Calculated properties

formula, space group, system, functional, remark, result, experimental value
PbSi5N8, F-43m, -, PBEsol, -, mean electron effective mass 0.22 electron masses, -
L10 PtZn, -, -, MS2, -, density of states within about 0.2 eV of the Fermi level 0.229 states/eV per atom; mean Fermi velocity 10.86 10⁵ m/s, -
ordered Sc0.5Ga0.5N, R-3m, -, PBEsol, -, volume 10 Å³ per atom, -
KLaHf2O6, Amm2, on the lattice of KLaTi2O6, PBE, -, mean distance to the nearest neighbour 2.107 Å; mean distance from the Hf site to its 6 nearest neighbours 1.988 Å, -
SnBi4Te7, P-3m1, -, GFN1-xTB (tight binding), -, volume 29 Å³ per atom, -
ordered Ba0.5Ca0.5Mg2As2, P2/m, -, PBEsol, doubtful, mean electronic relative permittivity 9.395; long-wavelength refractive index (mean over directions) 3.065, -
InSe (indium monoselenide), P6_3/mmc, -, PET-OMat-S (machine-learned potential), -, volume 27 Å³ per atom, -
Ru6Ge2Si, P-6, -, r2SCAN, -, density of states within about 0.2 eV of the Fermi level 0.714 states/eV per atom, -
CuAlO2 (copper aluminum oxide), P4/mmm, -, LDA+U, doubtful, density of states within about 0.2 eV of the Fermi level 0.107 states/eV per atom, -
NaCrSe2, C2/m, at 2 GPa, HSE06, not the ground state, net magnetic moment 0.0 μB per atom, "NaCrSe2 (R-3m) at ambient pressure: saturation moment per atom 0.75 μB (single crystal, in a saturating field, 2 K, SQUID magnetometry)"
Sr3FeO4F, I4/mcm, -, PBE+U, -, net magnetic moment 0.0 μB per atom, -
WSSe, Imm2, -, GFN1-xTB (tight binding), -, volume 18 Å³ per atom, -
CoNi3Al4, Im-3m, -, LDA, -, density of states within about 0.2 eV of the Fermi level 0.645 states/eV per atom; largest spin moment on one atom 0.000 μB, -
Li3TiFe4O8, P-1, -, PBE+U, -, net magnetic moment 0.1 μB per atom, -
PtFe, R-3m, -1% biaxial strain in the (0001) plane, PBEsol, not the ground state, strain normal to the (0001) plane 0.560 %, -
tetragonal lead titanate, P4mm, on the lattice of BaTiO3, PBE, without LO-TO splitting, highest zone-center phonon frequency 672 cm⁻¹, "unstrained PbTiO3 (tetragonal perovskite, P4mm): highest zone-centre phonon 626.8 cm⁻¹ (ceramic, 300 K, unpolarised Raman)"